Simulation summary

Cd4ZnO5 (R3m), substitutional Ga on the Zn site, 1/4 substitution; HSE06 hybrid DFT; calculated widest gap near the Fermi level: 0.710 eV; calculated gap between filled and empty levels: 0.000 eV; vs lab value: Cd0.8Zn0.2O (alloy, Fm-3m): optical gap = 2.52 eV (film, Optical gap)
CrZnSF5 (P1); DFT (PBEsol) (remark: doubtful); calculated widest gap near the Fermi level: 0.800 eV